{"formula": "HfTiCN", "sg": "Pm, no. 6", "case": "2 + 2 superlattice", "xc": "PET-OMat-S (machine-learned potential)", "Hill shear modulus [GPa]": 159.8, "Hill-averaged Young's modulus [GPa]": 393.4, "Poisson's ratio (Voigt–Reuss–Hill average)": 0.231, "longitudinal wave speed c_L in a polycrystal [km/s]": 6.961, "isotropic aggregate V_S [km/s]": 4.116, "Debye temperature (elastic) [K]": 608.4, "lab value": "HfTiCN (alloy, Fm-3m): Poisson's ratio 0.21 (sound velocity)"}
{"formula": "TiGaAl2Sb2As2", "sg": "Pmm2, no. 25", "case": "4 + 4 superlattice", "xc": "PET-OMat-S (machine-learned potential)", "Hill shear modulus [GPa]": 14.75, "Hill-averaged Young's modulus [GPa]": 40.57}
{"formula": "ordered Ta0.5Nb0.5C", "sg": "P-6m2, no. 187", "xc": "MACE-MPA-0 (machine-learned potential)", "Hill shear modulus [GPa]": 77.40, "Hill-averaged Young's modulus [GPa]": 212.9, "elastic stiffness coefficient c11 [GPa]": 392.3, "elastic stiffness coefficient c12 [GPa]": 328.1, "elastic stiffness coefficient c13 [GPa]": 146.2, "elastic stiffness coefficient c33 [GPa]": 536.9}
{"formula": "Cu2CoSn", "sg": "Cmcm", "xc": "SevenNet-0 (machine-learned potential)", "Hill shear modulus [GPa]": 31.99, "Hill-averaged Young's modulus [GPa]": 88.34, "highest Gamma-point phonon wavenumber of the calculated cell [1/cm]": 228.2}